HSE06 run on Li2Sn3Br8 in C2/m finished: calculated lowest direct bandgap = 3.14 eV, bandgap calculated with spin–orbit coupling (SOC) = 3.09 eV, calculated minimum vertical band gap in the presence of SOC = 3.09 eV
HSE06 run on Ba4Lu6O13 in Iba2 finished: calculated lowest direct bandgap = 3.79 eV, bandgap calculated with spin–orbit coupling (SOC) = 3.71 eV, calculated minimum vertical band gap in the presence of SOC = 3.71 eV
HSE06 run on Tl2LaNpSe4 in P2/m finished: calculated lowest direct bandgap = 2.01 eV
HSE06 run on Rb3WO3F3 in R3 finished: calculated lowest direct bandgap = 6.16 eV, bandgap calculated with spin–orbit coupling (SOC) = 6.09 eV, calculated minimum vertical band gap in the presence of SOC = 6.09 eV
HSE06 run on Ru2HfSi in Fm-3m finished: calculated lowest direct bandgap = 0.91 eV, bandgap calculated with spin–orbit coupling (SOC) = 0.80 eV, calculated minimum vertical band gap in the presence of SOC = 0.86 eV
HSE06 run on Cs2CdSnBr6 in Fm-3m finished: calculated lowest direct bandgap = 2.71 eV, bandgap calculated with spin–orbit coupling (SOC) = 1.80 eV, calculated minimum vertical band gap in the presence of SOC = 2.67 eV
r2SCAN+U run on NaCoPaO4 in Imma finished: calculated lowest direct bandgap = 3.10 eV, bandgap calculated with spin–orbit coupling (SOC) = 2.94 eV
r2SCAN+rVV10 run on Na2LiBiBr6 in R3 finished: calculated lowest direct bandgap = 3.88 eV, bandgap calculated with spin–orbit coupling (SOC) = 2.82 eV
HSE06 run on NaIrIO6 in P312 finished: calculated lowest direct bandgap = 1.68 eV
r2SCAN+U run on NaTiCl2F2 in C2/c finished: calculated lowest direct bandgap = 2.45 eV
HSE06 run on GeAs4S8 in F-43m finished: calculated lowest direct bandgap = 2.07 eV, bandgap calculated with spin–orbit coupling (SOC) = 1.45 eV
HSE06 run on Ba3AgSbO6 in R-3c finished: calculated lowest direct bandgap = 3.94 eV, bandgap calculated with spin–orbit coupling (SOC) = 3.55 eV, calculated minimum vertical band gap in the presence of SOC = 3.89 eV
HSE06 run on FrRb4I5 in R-3m finished: calculated lowest direct bandgap = 4.78 eV, bandgap calculated with spin–orbit coupling (SOC) = 4.44 eV, calculated minimum vertical band gap in the presence of SOC = 4.44 eV
GW (G0W0@r2SCAN) run on rhombohedral chromium(III) sulfide finished: calculated lowest direct bandgap = 1.71 eV, bandgap calculated with spin–orbit coupling (SOC) = 1.43 eV, abs(E_VBM↑ − E_VBM↓) = 0.09 eV, separation of the spin-resolved conduction band edges Ec↑ and Ec↓ = 0.42 eV, spectral weight of the quasiparticle peak at the VBM = 0.70, QP renormalization factor Z_CBM = 0.68; vs observed: band gap 0.98 eV (powder, UV-Vis absorption)
HSE06 run on RbNa2ScBr6 in R3 finished: calculated lowest direct bandgap = 4.80 eV, bandgap calculated with spin–orbit coupling (SOC) = 4.65 eV, calculated minimum vertical band gap in the presence of SOC = 4.65 eV
HSE06 run on Co2GeO3 in P-1 finished: calculated lowest direct bandgap = 2.69 eV
HSE06 run on K2MgNp3O12 in C2/m finished: calculated lowest direct bandgap = 2.88 eV
r2SCAN+rVV10 run on NaAgCaCl4 in Imma finished: calculated lowest direct bandgap = 3.86 eV
HSE06 run on La4N2TeSe2 in C2/m finished: calculated lowest direct bandgap = 1.74 eV, bandgap calculated with spin–orbit coupling (SOC) = 1.55 eV, calculated minimum vertical band gap in the presence of SOC = 1.63 eV
GW (G0W0@r2SCAN) run on majindeite (Mg2Mo3O8) finished: calculated lowest direct bandgap = 3.11 eV, spectral weight of the quasiparticle peak at the VBM = 0.76, QP renormalization factor Z_CBM = 0.75, bandgap calculated with spin–orbit coupling (SOC) = 3.11 eV, calculated minimum vertical band gap in the presence of SOC = 3.11 eV
HSE06 run on CuNiCr2O8 in C2/m finished: calculated lowest direct bandgap = 2.74 eV
r2SCAN+U run on Ba2MnPtO6 in P-3m1 finished: calculated lowest direct bandgap = 2.46 eV, bandgap calculated with spin–orbit coupling (SOC) = 2.35 eV
HSE06 run on C28H22N2O18Sm2 in P-1 (remark: 4f levels left out) finished: calculated lowest direct bandgap = 4.10 eV
HSE06 run on CuMoTeO6 in P-42_1m finished: calculated lowest direct bandgap = 2.87 eV, bandgap calculated with spin–orbit coupling (SOC) = 2.78 eV